formula  space group  system  functional  remark  result  measured
ordered Sn0.25Ge0.25Si0.5O2  Pmmm, orthorhombic  -  rSCAN  -  E_f -2.24 eV atom⁻¹  -
Sc3Zn2InO8  Cm  +1.5% biaxial strain in the (010) plane, other dimensions held  MACE-MPA-0 (machine-learned potential)  -  ΔE vs. the undeformed cell 5.314 meV atom⁻¹; average of the two in-plane principal stresses (tension taken as positive) 4.291 GPa  -
wurtzite MgSe  P63mc  -  GW (G0W0 from PBE)  -  calculated bandgap 4.14 eV  MgSe (zincblende, F-43m): band gap = 4.0 eV
Ag2HN  R3m  -  PBE  -  density of electronic states g(E) within roughly 0.2 eV on either side of the Fermi level 0.200 states/eV per atom; ⟨vF⟩ 2.040 10⁵ m/s  -
MgCuO2  P3m1, trigonal  -  SevenNet-0 (machine-learned potential)  -  bulk elastic modulus 109 GPa  -
hcp Y  P63/mmc  -0.75% uniaxial strain along [11-20]  LDA (VWN)  -  calculated bandgap 0.00 eV  unstrained Y (α, P63/mmc): band gap = 0 eV (a metal, no gap)
Sc3GaC  Pm-3m  on the lattice of Sc3SnC  PBE  doubtful  density of electronic states g(E) within roughly 0.2 eV on either side of the Fermi level 0.162 states/eV per atom  -
PtCu2  C2/m, monoclinic  -  PBE  -  calculated bandgap 0.00 eV  -
Sr2ZrRuO6  I4/m, tetragonal  at 1.5 GPa  PBEsol  -  density of electronic states g(E) within roughly 0.2 eV on either side of the Fermi level 0.259 states/eV per atom; spin polarization ratio near the Fermi energy -91.59 %; largest local magnetic moment (spin contribution) 1.386 μB  -
manganese silicon nitride (MnSiN2)  Pna21, orthorhombic  -  LDA  -  electron band mass 2.93 m0  -
Co2PtNi  Pmmm, orthorhombic  -  r2SCAN  -  density of electronic states g(E) within roughly 0.2 eV on either side of the Fermi level 0.787 states/eV per atom; ⟨vF⟩ 3.554 10⁵ m/s; spin polarization ratio near the Fermi energy -63.92 %; largest local magnetic moment (spin contribution) 2.026 μB  -
CSi3  P-4m2, tetragonal  -  LDA  -  V/N 14.3 A^3/atom  -
AuInSbCl  Pmn21  -  PBE+D3(BJ)  -  V/N 24.0 A^3/atom  -
Pb2ZrTiO6  I4mm  -  PBE  doubtful  c 8.659 Å  -
AlC  P63/mmc, hexagonal  -  PBE  -  minimum optical phonon frequency ω_min at the Γ point (imaginary modes negative) 145.5 cm-1  -
anti-CdCl2-type cesium monoxide  -  +2.4% biaxial strain in the (0001) plane  PBEsol  -  ΔE vs. the undeformed cell 3.181 meV atom⁻¹; average of the two in-plane principal stresses (tension taken as positive) 0.597 GPa  -
Pd  Fm-3m  -  LAK  -  V/N 16.3 A^3/atom  volume = 14.75 Å³/atom (diffraction)
L12 lanthanum tristannide  -  -  PBE  -  ⟨vF⟩ 6.034 10⁵ m/s; G_VRH 23.37 GPa; VRH Young's modulus 60.74 GPa; elastic tensor component C11 70.97 GPa; elastic tensor component C12 40.32 GPa; elastic tensor component C44 31.00 GPa  Young's modulus = 64 GPa (nanoindentation), C11 = 70.5 GPa (295 K, inelastic neutron scattering), C12 = 42 GPa (295 K, inelastic neutron scattering), C44 = 33.5 GPa (295 K, inelastic neutron scattering)
HfVB2  Pmn21, orthorhombic  -  PET-OMAD-S (machine-learned potential)  without LO-TO splitting  maximum zone-center phonon frequency (no LO-TO splitting) 703 cm-1  -
ZrBeSi  P63/mmc, hexagonal  -3% biaxial strain in the (11-20) plane  PET-MAD-S 1.6 (machine-learned potential)  -  V/N 13.9 A^3/atom  -
MgAgZn2  Fm-3m, cubic  at 8 GPa  PBEsol  -  cell parameter a 6.152 Å; mass density 7.502 g/cm³; mean NN distance 2.664 Å; minimum first-shell coordination distance d_min of Zn 2.664 Å; d_max from Zn to its first coordination shell 2.664 Å; dilatation ΔV/V -7.708 %  -
rock-salt vanadium monocarbide  Fm-3m, cubic  -  rVV10  -  elastic tensor component C44 182.0 GPa; isotropic Poisson ratio (VRH) 0.221; polycrystalline longitudinal elastic wave velocity vl 9.948 km s⁻¹; transverse wave speed cT in a polycrystalline solid 5.952 km s⁻¹; elastic-constant Debye temperature TD 936.8 K  Poisson's ratio = 0.22 (298 K)
lutetium monoselenide (LuSe)  P63/mmc, hexagonal  -  r2SCAN  -  calculated bandgap 0.00 eV  -
InGa2P3  P3m1  -  B3LYP  -  calculated minimum direct energy gap 2.125 eV  -